Computed values

PET-OMAD-S (machine-learned potential) predicts that Cu2Sc4AsPSe4 in C222, no. 21 has an atomic volume of 24.4 Å³/atom.

r2SCAN gives CuNiO2 in Pmmm, no. 47 (uniaxial strain ε = +1% along [010]) an atomic volume of 10.2 Å³/atom.

PBEsol gives MgLaPtIn3 in Pmma, no. 51 (-1.5% biaxial strain parallel to (001)) an atomic volume of 22.2 Å³/atom.

PBEsol predicts that CeCo3B2 in P6/mmm, no. 191 (+3% biaxial strain parallel to (0001)) has an atomic volume of 10.9 Å³/atom. In experiments on unstrained CeCo3B2 (P6/mmm), the volume is 11.23 Å³/atom (diffraction).

HSE06 gives Ag2HgSiS4 in Pmn21 (-3% biaxial strain in the (001) plane) an atomic volume of 21.8 Å³/atom.

r2SCAN+D3(BJ) predicts that CaYCu2Sn2 in P-3m1 has an atomic volume of 21.9 Å³/atom.

PBEsol predicts that LiScTaCoCu2Al3 in Pm, no. 6 has an atomic volume of 14.8 Å³/atom.

HSE06 gives RaSnCl6 in R-3, no. 148 an atomic volume of 28.3 Å³/atom.

MACE-MPA-0 (machine-learned potential) gives Co3Pd in Imm2, no. 44 an atomic volume of 12.2 Å³/atom.

PBEsol predicts that Y2BiN2 in I4/mmm has an atomic volume of 21.3 Å³/atom.

r2SCAN gives SnBrCl in Cmmm, no. 65 an atomic volume of 34.1 Å³/atom.

r2SCAN predicts that MnPtPdCu in F-43m, no. 216 (remark: not the ground state) has an atomic volume of 14.1 Å³/atom.

PBEsol predicts that In3Al2Sb3As2 in Cm, no. 8 (+2% biaxial strain parallel to (001)) has an atomic volume of 30.2 Å³/atom.

r2SCAN predicts that ytterbium monoselenide (YbSe) in Pm-3m, no. 221 has an atomic volume of 23.3 Å³/atom. Measurements on YbSe (Fm-3m) find a volume of 22.67 Å³/atom (diffraction).

SCAN+rVV10 predicts that SnPt3S4Se4 in P3m1, no. 156 (at 2 GPa) has an atomic volume of 19.9 Å³/atom.

PBEsol gives Th3P4-type La3Te4 (uniaxial strain ε = +1% along [110]) an atomic volume of 31.0 Å³/atom. Measurements on unstrained La3Te4 (I-43d) find a volume of 31.88 Å³/atom (diffraction).